Ba3Ca (P4/mmm) was studied in DFT-r2SCAN, where its atomic volume equals 60.0 Å^3/atom.
O6 Pd1 Pt1 Sr1 (P312) was studied in DFT-r2SCAN, where its atomic volume equals 14.0 Å^3/atom.
Within DFT-r2SCAN, O2 Ti1 (Pnma) is found to have an atomic volume of 16.4 Å^3/atom. As measured, O2 Ti1 (P42/mnm) has a volume of 10.39 Å³/atom (diffraction).
Fe1 Hf2 Sb1 (P2_1/m) was studied in DFT-r2SCAN, where its atomic volume equals 19.7 Å^3/atom.
C10H13N3O3 (P-1) was studied in r2SCAN+rVV10, where its atomic volume equals 8.5 Å^3/atom.
C2 Cr1 Sc1 (P6_3/mmc) was studied in DFT-r2SCAN, where its atomic volume equals 10.4 Å^3/atom.
Within DFT-r2SCAN, Cu2 Pt3 Ti2 (C2/m) is found to have an atomic volume of 14.4 Å^3/atom.
Within r2SCAN+rVV10, I4 Pu1 Rb1 (C2/m) is found to have an atomic volume of 46.8 Å^3/atom.
Within DFT-r2SCAN, ordered CuSe0.25S0.75 (Pmn2_1) is found to have an atomic volume of 17.9 Å^3/atom.
Within DFT-r2SCAN, Ag3 In1 La3 Mg2 (Amm2) is found to have an atomic volume of 26.1 Å^3/atom.
In1 Rh2 Ta1 (P4/mmm) was studied in DFT-r2SCAN, where its atomic volume equals 16.1 Å^3/atom.
Within DFT-r2SCAN, CaAu2Ge2 (I4/mmm) is found to have an atomic volume of 20.4 Å^3/atom. When CaAu2Ge2 (I4/mmm) is measured, the volume is 20.08 Å³/atom (diffraction).
Within DFT-r2SCAN, Mg2Pd5Pt5 (C2/m) is found to have an atomic volume of 15.1 Å^3/atom.
At3 Ca1 K1 (Cmcm) was studied in r2SCAN+rVV10, where its atomic volume equals 42.6 Å^3/atom.
B2 Nb4 S1 Sn1 (P-6m2) was studied in DFT-r2SCAN, where its atomic volume equals 15.3 Å^3/atom.
Within DFT-r2SCAN, Cu11 Sr3 (Immm) is found to have an atomic volume of 18.0 Å^3/atom.